Pr12Pt7In (I4/mcm): theory against experiment

Volume. Calculations give 27.21 Å³/atom with r2SCAN. Experiment gives 25.96 Å³/atom (diffraction).